According to rev-vdW-DF2, ordered SnS0.25Se0.75 (Pm, monoclinic) has a shortest distance from Sn to its first shell of neighbours of 2.638 Å and a longest distance from Sn to its first shell of neighbours of 2.820 Å.
According to HSE06@PBE, a freestanding sheet of GeBiSbTe4 (remark: doubtful) has an ionization energy of 5.23 eV.
At the DFT-PBEsol level, Ga3Al (I4/mmm) (at 8 GPa) shows a density of states within about 0.2 eV of the Fermi level of 0.393 states/eV per atom and a mean Fermi velocity of 14.66 10⁵ m/s.
According to optB86b-vdW, LiScRu2O6 (I-42m, tetragonal) (remark: doubtful: it includes the strain energy of another functional's geometry) has a formation energy of -1.76 eV/atom.
According to revPBE, a freestanding sheet of GeBi2Te4 (biaxially strained in plane by +2%) has a theoretical smallest direct gap of 0.483 eV.
According to DFT-PBEsol, ordered HgTe0.25Se0.75 (P-43m, cubic) has a lattice constant a of 6.240 Å, a density of 7.973 g/cm³ and a mean distance to the nearest neighbour of 2.690 Å.
According to DFT-PBE, EuZnAlP2 (Cm) has a theoretical band gap of 0.00 eV.
According to DFT-r2SCAN, Li2CuF4 (P21/c, monoclinic) (remark: doubtful) has a hole mass (harmonic mean over directions) of 5.554 m_e.
At the MACE-MPA-0 (machine-learned potential) level, LaScO3 (P3m1, trigonal) (remark: doubtful: the cell is unstable against strain in DFT) shows an elastic constant C11 of 152.2 GPa, an elastic constant C12 of 132.9 GPa, an elastic constant C13 of 62.32 GPa, an elastic constant C33 of 118.0 GPa and an elastic constant C44 of 45.17 GPa.
At the DFT-PBE level, cubic BaCl2 (Fm-3m, cubic) (+0.75% uniaxial strain parallel to [001]) shows an energy relative to the unstrained cell of 0.210 meV/atom and a uniaxial stress, positive in tension of 0.310 GPa.
At the DFT (LDA) level, MgSc2O4 (I4/mmm, tetragonal) (remark: doubtful: it includes the strain energy of another functional's geometry) shows a formation energy of -3.22 eV/atom.
At the DFT-PBE level, FeTe2 (P63/mmc, hexagonal) (remark: doubtful: it includes the strain energy of another functional's geometry) shows an energy relative to the Pnnm structure of 149.6 meV/atom.
At the RPBE level, Ti3VO8 (P-4m2) (at 7.5 GPa) shows a volume of 11.2 Å³/atom.
At the DFT-PBE level, delta-AuSn (P63/mmc, hexagonal) shows a volume of 23.8 Å³/atom. Experimentally, AuSn (P63/mmc) has a volume of 22.35 Å³/atom (diffraction).
At the DFT-PBEsol level, rock-salt ZnO (Fm-3m) (+1.6% biaxial strain in the (001) plane, other dimensions held) shows a mean electron effective mass of 0.17 m_e. Measurements on unstrained ZnO (wurtzite, P63mc) find an electron mass of 0.24 m_e.
At the DFT-PBEsol level, YAlB2N4 (P3m1, trigonal) shows a mean electron effective mass of 1.59 m_e.
According to PET-OMAD-S (machine-learned potential), MoB2 (P63/mmc, hexagonal) has a shear modulus (Hill average) of 200.4 GPa, a Young's modulus (Hill average) of 482.6 GPa, an elastic constant C11 of 480.4 GPa, an elastic constant C12 of 161.9 GPa, an elastic constant C13 of 104.5 GPa and an elastic constant C33 of 777.3 GPa. Measurements on MoB2 (phase not stated) find a Young's modulus of 569 GPa.
At the DFT-PBE level, Cu4CoPtNi2 (P4mm) shows a density of 10.78 g/cm³, a mean distance to the nearest neighbour of 2.480 Å, a lattice constant a of 2.917 Å, a lattice constant c of 11.33 Å and a mean distance from the Cu site to its first shell of neighbours of 2.534 Å.
At the MACE-MPA-0 (machine-learned potential) level, ordered Hg0.5Zn0.5S0.75Se0.25 (P3m1, trigonal) shows a lowest optical phonon at the zone centre (negative if imaginary) of 23.55 cm⁻¹.
According to DFT-PBE, ordered InP0.2As0.4Sb0.4 (R3m, rhombohedral) (pressurized to 0.5 GPa) has a volume of 31.2 Å³/atom.
According to PET-OMat-S (machine-learned potential), rock-salt CrN (Fm-3m, cubic) (remark: not the ground state) has a bulk modulus of 200 GPa. When it is measured, the bulk modulus is 257 GPa (powder, 300 K, synchrotron X-ray diffraction in a large-volume press).
According to DFT-PBEsol, ordered Cd0.8Hg0.2S (I-4, tetragonal) has a formation energy of -0.55 eV/atom.
According to DFT-PBEsol, InGa4YN6 (P3m1, trigonal) (-1.5% biaxial strain parallel to (0001)) has a strain normal to the (0001) plane of 0.897 %.
According to DFT (LDA), TaWCo3Cu (R3m, rhombohedral) (+1% biaxial strain parallel to (0001)) has a lattice constant a of 4.734 Å, a lattice constant c of 11.15 Å, a density of 13.94 g/cm³, a mean distance to the nearest neighbour of 2.428 Å, a shortest distance from Cu to its first shell of neighbours of 2.302 Å and a longest distance from Cu to its first shell of neighbours of 2.310 Å.
According to DFT-r2SCAN, zinc-blende InN has a volume of 15.7 Å³/atom. In the lab, InN (P63mc) shows a volume of 15.39 Å³/atom (diffraction).
According to SCAN, HfSi5C6 (P3m1, trigonal) has a theoretical smallest direct gap of 1.511 eV.
According to DFT-PBEsol, BaPb3 (R-3m) (-1.5% biaxial strain in the (0001) plane) has a volume of 32.0 Å³/atom.
At the DFT-PBEsol level, corundum V2O3 (R-3c, rhombohedral) (pressurized to 15 GPa) (remark: doubtful) shows a largest spin moment on one atom of 0.967 μB. In the lab, V2O3 (R-3c) at ambient pressure shows an ordered moment of 1.2 μB (for V).
According to DFT-PBE, AgDyO2 (I41/amd) has a net magnetic moment of 1.25 μB/atom.
At the DFT-PBEsol level, Ru2CoCu (Pmm2) shows a formation energy of 0.24 eV/atom.
According to HSE06@PBE, ordered PbHf0.5Zr0.5O3 (R3m, rhombohedral) (+2.4% biaxial strain parallel to (11-20)) has a theoretical band gap of 4.44 eV.
According to rev-vdW-DF2, CuSn5O6 (P4mm) (-2.4% biaxial strain in the (001) plane) has a lattice constant a of 3.749 Å, a lattice constant c of 14.24 Å, a density of 6.248 g/cm³, a mean distance to the nearest neighbour of 2.145 Å, a shortest distance from O to its first shell of neighbours of 1.921 Å and a longest distance from O to its first shell of neighbours of 2.236 Å.